Simulation summary

| Formula | Space group | Case | Method | Remark | V/N [Å^3/atom] | experimental value |
|---|---|---|---|---|---|---|
| KUO3 | Pm-3m | - | TM | - | 15.9 | - |
| thiourea (CH4N2S) | Pnma | - | r2SCAN+D3(BJ) | - | 10.4 | volume 11.27 Å³/atom (diffraction) |
| trigonal Hf2W7 | P-3m1 | - | DFT (PBEsol) | - | 16.4 | - |
| tetragonal Nb8Cr | I4/mmm | - | DFT (r2SCAN) | - | 17.3 | - |
| hexachlorobenzene (C6Cl6) | - | +1% biaxial strain in the (100) plane | rVV10 | - | 18.1 | - |
| rhombohedral B7NP6 | R3m | - | DFT (r2SCAN) | - | 10.9 | - |
| orthorhombic In4GaB2P7 | Imm2 | +1% biaxial strain in the (010) plane | DFT (r2SCAN) | - | 20.6 | - |
| monoclinic LaPdPtGe2 | C2 | - | DFT (PBEsol) | - | 19.1 | - |
| cubic aluminum nitride | F-43m | at 3 GPa | DFT (PBEsol) | - | 10.4 | AlN (P63mc) at ambient pressure: volume 10.43 Å³/atom (diffraction) |
| ZrPt6Ag | Cmmm | Cmmm order | DFT (r2SCAN) | - | 16.0 | - |
| L12 LaPd3 | - | - | DFT-LDA | - | 17.5 | volume 18.85 Å³/atom (diffraction) |
| triclinic Cu2SnSiH12 | P-1 | - | DFT (r2SCAN) | - | 9.4 | - |
| rhombohedral ordered Sn0.6Si0.4 | R-3m | at 2 GPa | DFT (PBEsol) | - | 27.5 | - |
| orthorhombic zirconium disilicide | Cmcm | -1% biaxial strain in the (010) plane | DFT (PBEsol) | - | 16.1 | unstrained ZrSi2 (Cmcm): volume 16.79 Å³/atom (diffraction) |
| orthorhombic WZrSe4 | Cmm2 | - | GFN1-xTB (tight binding) | doubtful: it relaxed to a cell whose proportions differ from the given one's by over 8% | 21.3 | - |
| orthorhombic BeCu2GeS4 | Fmm2 | - | hybrid DFT (HSE06) | - | 17.3 | - |
| orthorhombic Ag12CuAu | Cmmm | +1% uniaxial strain along [100] | EAM (force field) | - | 16.8 | - |
| orthorhombic TaRh6Au2 | Immm | - | DFT (r2SCAN) | - | 14.9 | - |
| orthorhombic ordered Ta1.5Nb1.5Pt | Pmm2 | - | hybrid DFT (HSE06) | - | 17.2 | - |
| C14H10In2Cl4O4 | P-1 | - | DFT-LDA | - | 12.0 | - |
| monoclinic SnBiSbTe4 | P21/m | - | rev-vdW-DF2 | - | 33.4 | - |
| hexagonal SrNiPdSn | P-6m2 | - | SevenNet-0 (machine-learned potential) | - | 22.7 | - |
| tetragonal Ba2CoKN | P4/mmm | - | BEEF-vdW | - | 27.9 | - |
| orthorhombic CsMg2Cu2As3 | Pmmm | at 1 GPa | DFT (PBEsol) | - | 22.1 | - |
| monoclinic Pd3TaTeSe7 | Pm | -1.2% uniaxial strain along [001] | HSE06+D3(BJ) | - | 20.2 | - |
| B2 IrAl | Pm-3m | - | SCAN+rVV10 | - | 13.0 | - |
| trigonal W2CrSe4Te2 | P3m1 | - | rev-vdW-DF2 | - | 22.3 | - |
| orthorhombic TaNb5As6 | Amm2 | - | DFT (r2SCAN) | - | 17.6 | - |
| Ag2CuIn4 | C2/m | at 3 GPa | DFT (r2SCAN) | - | 20.3 | - |
| orthorhombic cadmium diphosphide | - | +2% biaxial strain in the (100) plane | PET-MAD-S 1.6 (machine-learned potential) | - | 23.9 | unstrained CdP2 (Pna21): volume 23.07 Å³/atom (diffraction) |
| tetragonal SnCd3Se4 | I4/mmm | - | DFT (r2SCAN) | - | 24.0 | - |
| tetragonal Ti8Co7Ir | I4/mmm | at 16 GPa | DFT (r2SCAN) | - | 12.5 | - |